orthorhombic KLiNb2O6 in Amm2, No. 38
functional: DFT-PBEsol
wavenumber of the lowest-lying optical phonon at the Brillouin zone centre (negative if imaginary): -174.6 cm⁻¹
average ε∞: 5.251
directionally averaged long-wavelength refractive index: 2.292

SnGeSSe3 in P3m1, +1.6% biaxial strain in the (0001) plane
functional: BEEF-vdW
V/N: 26.9 Å3/atom

orthorhombic magnesium silicon nitride in Pna21, No. 33, at 2 GPa
functional: PET-OMAD-S (machine-learned potential)
V/N: 10.6 Å3/atom

tetragonal CuYS2 in P-4m2, No. 115
functional: PET-OMat-S (machine-learned potential)
V/N: 23.3 Å3/atom
experiment: CuYS2 (Pnma): volume = 21.06 Å³/atom (diffraction)

NaAu2As in Cmcm
functional: SCAN
remark: doubtful: it includes the strain energy of another functional's geometry
E_f: -0.38 eV per atom

monoclinic CoPd4In3 in P2/m, No. 10, (001)-plane biaxial strain: +1.6%
functional: HSE12
total magnetic moment per atom: 0.00 μ_B/atom

Cs3NaTe4 in Immm, -0.8% uniaxial strain along [001]
functional: hybrid DFT (HSE06)
V/N: 49.7 Å3/atom

triclinic C7H5Br2NO2 in P-1, No. 2, at 1 GPa
functional: rVV10
V/N: 11.3 Å3/atom
experiment: C7H5Br2NO2 (P-1) at ambient pressure: volume = 12.35 Å³/atom (293 K, diffraction)

cubic Pu4As3P in Pm-3m, No. 221, +1.5% equibiaxial strain in (001), other strain components zero
functional: hybrid DFT (HSE06)
remark: doubtful: the cells may be in different spin or electronic states, so their differences needn't come from the stated change
electronic density of states near the Fermi level (within about 0.2 eV): 0.635 states/eV per atom
spin polarization near the Fermi level: 94.47 %
largest on-site spin moment: 4.719 μ_B

monoclinic LaAlTeSe in Pm, No. 6
functional: DFT (r2SCAN)
E_f: -1.37 eV per atom

tetragonal Au4Cu3Hg in I4/mmm, No. 139
functional: DFT (r2SCAN)
wavenumber of the lowest-lying optical phonon at the Brillouin zone centre (negative if imaginary): 55.37 cm⁻¹

tetragonal Ti2Co4CuRh in P4/mmm, No. 123, at 2.5 GPa
functional: DFT-PBEsol
lattice constant a: 3.627 Å
cell parameter along the c axis: 14.02 Å
theoretical density: 8.963 g/cc
mean nearest-neighbour distance: 2.502 Å
minimum first-shell distance around Cu: 2.478 Å
d_max from Cu to its first coordination shell: 2.565 Å

Hf5Zr3N8 in P2/m, -0.75% biaxial strain in the (001) plane
functional: MACE-MPA-0 (machine-learned potential)
strain energy Es: 1.751 meV per atom
average in-plane stress (tensile positive): -3.170 GPa

tetragonal NbW in P4/nmm, No. 129
functional: vdW-DF3-opt2
V/N: 16.7 Å3/atom

hexagonal TlBr2I in P63/mmc, No. 194
functional: rSCAN
calculated bandgap energy: 2.09 eV

wolframite-type indium vanadate in P2/c, No. 13, (001)-plane biaxial strain: +1.6%
functional: DFT (r2SCAN)
d_max from O to its first coordination shell: 2.347 Å
ε⊥ (normal to the (001) plane): -1.342 %

orthorhombic YAsTe in Pnma, No. 62
functional: DFT (r2SCAN)
real refractive index (193 nm): 1.418
extinction coefficient k at 193 nm: 2.209

tetragonal Rb2CaMgBi2 in P-4m2, No. 115
functional: PET-OMat-S+D3(BJ) (machine-learned potential)
E_f: -0.57 eV per atom

triclinic C4H12I4N2 in P-1, No. 2, at 8 GPa
functional: DFT (r2SCAN)
calculated bandgap energy: 1.64 eV

orthorhombic Mg2Hf2SbAs in Cmcm, No. 63, (001)-plane biaxial strain: +1%
functional: hybrid DFT (HSE06)
electronic density of states near the Fermi level (within about 0.4 eV): 0.362 states/eV per atom
strain energy Es: 2.627 meV per atom
average in-plane stress (tensile positive): 1.910 GPa

orthorhombic Ta5Fe in Cmmm, No. 65, treated as non-magnetic
functional: MGGAC
calculated bandgap energy: 0.00 eV

monoclinic NbSn2PtTe7Se in Pm, No. 6, [001] axis strained by -2.25%, remaining dimensions unchanged
functional: MS1
electronic density of states near the Fermi level (within about 0.4 eV): 0.514 states/eV per atom

rhombohedral tantalum disulfide in R3m, No. 160, at 6 GPa
functional: BEEF-vdW
bulk modulus: 85 GPa

triclinic C3H7NO2 in P-1, No. 2
functional: HSE06+D3
remark: doubtful: two programs disagree under rVV10
hole effective mass (harmonic mean over directions): 6.998 m_0

orthorhombic Cs2ZnCl3F2 in Amm2, No. 38, -0.5% uniaxial strain parallel to [010]
functional: PET-OMAD-S (machine-learned potential)
V/N: 26.4 Å3/atom

trigonal W3S2Se2Te2 in P3m1, No. 156
functional: r2SCAN+rVV10
electron band mass: 0.59 m_0

tetragonal NpMn2Si2 in P4/mmm, No. 123
functional: DFT-PBEsol
total magnetic moment per atom: 0.73 μ_B/atom

cubic HfPdCoGa in F-43m, No. 216
functional: hybrid DFT (HSE06)
wavenumber of the lowest-lying optical phonon at the Brillouin zone centre (negative if imaginary): 158.7 cm⁻¹

tetragonal TaNbW6 in P4/mmm, No. 123
functional: DFT-PBEsol
remark: doubtful: it relaxed to a cell whose proportions differ from the given one's by over 8%
electronic density of states near the Fermi level (within about 0.4 eV): 0.402 states/eV per atom

trigonal GaAl2P2As in P3m1, No. 156
functional: TPSS
remark: doubtful: it includes the strain energy of another functional's geometry
E_f: -0.53 eV per atom

hexagonal In2PbC in P63/mmc, No. 194
functional: DFT (LDA)
wavenumber of the lowest-lying optical phonon at the Brillouin zone centre (negative if imaginary): 27.53 cm⁻¹

orthorhombic Hg2Mn2STe3 in Pmmm, No. 47
functional: DFT-PBEsol
electronic density of states near the Fermi level (within about 0.2 eV): 0.401 states/eV per atom
spin polarization near the Fermi level: 21.68 %
largest on-site spin moment: 4.171 μ_B